{"formula": "cinnabar mercury(II) telluride", "sg": "P3_121, no. 152", "case": "(10-10) slab, 14.3 Å thick layer", "xc": "PET-OMAD-S (machine-learned potential)", "surface energy [J m-2]": 0.25}
{"formula": "ordered Ge1.5Si1.5C", "sg": "P3m1, no. 156", "case": "Si_Ge^0 (next to 1 Ge and 3 Si), 32-site supercell", "xc": "r2SCAN meta-GGA", "density of states within about 0.4 eV of the Fermi energy [states/eV per atom]": 0.105}
{"formula": "GaAlN2", "sg": "R-3m", "case": "(11-20) surface, 5.9 Å film", "xc": "DFT-LDA", "EA [eV]": 4.83}
{"formula": "Be2Mn", "sg": "P63/mmc", "case": "neutral Be vacancy (site 1 of 2), 36-atom cell, Be-rich", "xc": "GGA-PBEsol", "formation energy E_f [eV]": 1.98}
{"formula": "C2Cs2Pd", "sg": "P-3m1, no. 164", "case": "Ga_C, 1-in-12 replacement", "xc": "GGA-PBE", "remark": "doubtful: it includes the strain energy of another functional's geometry", "substitution energy [eV]": 2.55}
{"formula": "Bi2O2Se", "sg": "I4/mmm", "case": "(101) surface, 11.1 Å film", "xc": "HSE06@PBE", "valence band maximum below the vacuum level [eV]": 5.11, "expt.": "Bi2O2Se (I4/mmm): ionisation energy 5.1 eV (n-type, valence band level)"}
{"formula": "B2 CoAl", "sg": "Pm-3m", "case": "(110) surface, 12.0 Å film", "xc": "r2SCAN meta-GGA", "work function φ [eV]": 4.93}
{"formula": "HfN2V", "sg": "P-6m2, no. 187", "xc": "GGA-PBEsol", "V/N [Å3/atom]": 11.8}
{"formula": "Al3GaIn2Sb6", "sg": "Cm, no. 8", "xc": "DFT-LDA", "formation enthalpy [eV per atom]": -0.15}
{"formula": "Th2S3-type dititanium trioxide", "case": "(100) slab, 7.8 Å thick layer", "xc": "LAK", "theoretical band gap [eV]": 0.00, "expt.": "bulk Ti2O3 (corundum, R-3c): band gap 0.1 eV (earlier experiment)"}
{"formula": "IrNiRuSi6", "sg": "Imm2, no. 44", "case": "(100) slab, 3.9 Å thick layer", "xc": "GGA-PBE", "remark": "doubtful: it includes the strain energy of another functional's geometry", "surface energy [J m-2]": 1.30}
{"formula": "bismuth antimonide (BiSb)", "sg": "R3m, no. 160", "case": "(11-20) slab, 9.0 Å thick layer", "xc": "GGA-PBE", "valence band maximum below the vacuum level [eV]": 4.37}
{"formula": "cubic perovskite caesium magnesium fluoride", "xc": "revPBE+D3(BJ)", "theoretical max. energy gap near E_F [eV]": 7.181, "theoretical ε(lowest unoccupied) − ε(highest occupied) [eV]": 7.181}
{"formula": "HfGe2Si3N8", "sg": "Cm", "xc": "GGA-PBEsol", "m_e* [mₑ]": 0.38}
{"formula": "GeSb2Se4", "case": "Cl_Se (next to 3 Ge) in a sheet, 1-in-16 replacement", "xc": "GGA-PBEsol", "substitution energy [eV]": -0.49}
{"formula": "H2Mg2O3", "sg": "P-3m1, no. 164", "case": "O_i^0, 28-atom cell, μ_i = μ_i(pure element)", "xc": "SevenNet-l3i5+D3(BJ) (machine-learned potential)", "formation energy E_f [eV]": 1.50}
{"formula": "CdHg2Te3", "sg": "Imm2, no. 44", "case": "(010) slab, 6.9 Å thick layer", "xc": "GGA-PBEsol", "theoretical band gap [eV]": 1.02}
{"formula": "GeN4Si2", "sg": "P2_1/m, no. 11", "xc": "WC", "theoretical band gap [eV]": 3.63}
{"formula": "aluminium (Al)", "xc": "TPSS", "V/N [Å3/atom]": 16.1, "expt.": "volume 16.41 Å³/atom (diffraction)"}
{"formula": "BiHg2K2Sb", "sg": "P-6m2, no. 187", "case": "Ag_Hg (next to 3 Sb), 1-in-8 replacement", "xc": "GGA-PBE", "remark": "doubtful", "net μ_spin per cell [μ_B]": 0.000, "maximum local spin moment [μ_B]": 0.000}
{"formula": "Sb", "case": "(0001) film, about 7 Å thick, with Bi for the outermost Sb", "xc": "DFT-LDA", "work function φ [eV]": 4.23}
{"formula": "anti-CdCl2-type Cs2O", "sg": "R-3m", "case": "(11-20) surface, 8.3 Å film", "xc": "HSE06@PBE", "theoretical minimum direct band gap [eV]": 2.106, "expt.": "bulk Cs2O (R-3m): smallest direct gap 2.2 eV (powder, 4.2 K, optical absorption)"}
{"formula": "CHf2Si", "sg": "Pmn2_1, no. 31", "case": "(100) slab, 9.6 Å thick layer", "xc": "r2SCAN meta-GGA", "density of states within about 0.2 eV of the Fermi energy [states/eV per atom]": 0.322}
{"formula": "ZrTi5N6", "sg": "C2/m", "case": "(100) surface, 19.2 Å film", "xc": "GGA-PBEsol", "mean NN distance [Å]": 2.082, "film thickness t from the outermost nuclear positions [Å]": 17.31, "shortest interatomic distance d_min [Å]": 2.025}